{"compound": "CoNiAl₂", "space_group": "P4/mmm, tetragonal", "system": "+1% biaxial strain in the (001) plane", "method": "DFT-PBEsol", "remark": "doubtful: a missing or small moment may come from starting with too little spin, or none", "electronic density of states near the Fermi level (within about 0.2 eV) [states/eV per atom]": 0.642, "average electron speed at the Fermi level [10⁵ m/s]": 3.536, "ΔE vs. the undeformed cell [meV atom⁻¹]": 1.483, "average of the two in-plane principal stresses (tension taken as positive) [GPa]": 1.732}
{"compound": "Ni₃Sb", "space_group": "P6₃/mmc, hexagonal", "system": "+1.5% biaxial strain in the (0001) plane", "method": "DFT (LDA)", "electronic density of states near the Fermi level (within about 0.2 eV) [states/eV per atom]": 0.864, "ΔE vs. the undeformed cell [meV atom⁻¹]": 5.366, "average of the two in-plane principal stresses (tension taken as positive) [GPa]": 3.985}
{"compound": "VTa₂N₃", "space_group": "P6̄m2, hexagonal", "method": "DFT (LDA)", "remark": "doubtful", "electronic density of states near the Fermi level (within about 0.2 eV) [states/eV per atom]": 0.085}
{"compound": "La2Ag4MgCd", "space_group": "P4/mmm", "method": "revPBE", "electronic density of states near the Fermi level (within about 0.2 eV) [states/eV per atom]": 0.949}
{"compound": "HfTiSiGe", "space_group": "Pmm2", "method": "SCAN", "electronic density of states near the Fermi level (within about 0.2 eV) [states/eV per atom]": 0.460}
{"compound": "Al", "space_group": "Fm3̄m, cubic", "system": "at 16 GPa", "method": "DFT-PBEsol", "electronic density of states near the Fermi level (within about 0.2 eV) [states/eV per atom]": 0.342, "average electron speed at the Fermi level [10⁵ m/s]": 14.76, "directionally averaged bare plasma frequency [eV]": 12.43, "⟨ρλ⟩ (orientational average) [10⁻¹⁶ Ω m²]": 5.146, "lab value": "Al (Fm-3m) at ambient pressure: plasma energy 12.5 eV (Drude fit to optical data), product of resistivity and mean free path 7.6 10⁻¹⁶ Ω m² (single crystal, by Fuchs' model, residual resistivity against thickness)"}
{"compound": "orthorhombic PtGe", "method": "DFT (LDA)", "electronic density of states near the Fermi level (within about 0.2 eV) [states/eV per atom]": 0.253}
{"compound": "ScTaB₄", "space_group": "Pmmm, orthorhombic", "method": "DFT (LDA)", "electronic density of states near the Fermi level (within about 0.2 eV) [states/eV per atom]": 0.115}
{"compound": "Ru2Cl3Br3", "space_group": "Amm2", "system": "+2% uniaxial strain along [100]", "method": "r2SCAN+rVV10", "electronic density of states near the Fermi level (within about 0.2 eV) [states/eV per atom]": 0.739}
{"compound": "RuCoPdSi6", "space_group": "Imm2", "method": "DFT-PBE", "electronic density of states near the Fermi level (within about 0.2 eV) [states/eV per atom]": 0.208}
{"compound": "CdMnO₂", "space_group": "R3̄m, rhombohedral", "system": "-1.2% biaxial strain in the (0001) plane", "method": "DFT-PBEsol", "remark": "doubtful", "electronic density of states near the Fermi level (within about 0.2 eV) [states/eV per atom]": 0.179, "spin polarization near the Fermi level [%]": 84.11}
{"compound": "MnCoPd₂", "space_group": "Pmmm, orthorhombic", "method": "DFT-PBE", "electronic density of states near the Fermi level (within about 0.2 eV) [states/eV per atom]": 0.838, "average electron speed at the Fermi level [10⁵ m/s]": 3.041, "spin polarization near the Fermi level [%]": -63.86, "largest local magnetic moment (spin contribution) [Bohr magnetons]": 3.729}